1. ordered W₀.₅Mo₀.₅SSe in Pm, +4.5% uniaxial strain along [100]: PBE+D3(BJ) computed smallest valence-to-conduction band gap at the same k-point 1.459 eV; vs experimental value: W0.5Mo0.5SSe (alloy, P63/mmc): optical gap 1.74 eV (nanostructure, UV-Vis absorbance)